DFT results

Within DFT (LDA), cubic CaSiO₃ perovskite (#221) is found to have an average volume per atom of 8.9 Å³/atom. When CaSiO3 (P-1) is measured, the volume is 13.23 Å³/atom (diffraction).
Within DFT (PBEsol), monoclinic TaNbV₃ (#8) (9 GPa) is found to have an average volume per atom of 14.3 Å³/atom.